Simulation summary

According to HSE06+D3, 2H-tungsten(IV) selenide (shear strain of +2.4% between the [11-20] and [1-100] directions) (remark: without LO-TO splitting) has a highest zone-center phonon of 323 cm-1. As measured, unstrained WSe2 (P63/mmc) has a highest zone-centre phonon of 310 cm⁻¹ (resonant Raman scattering).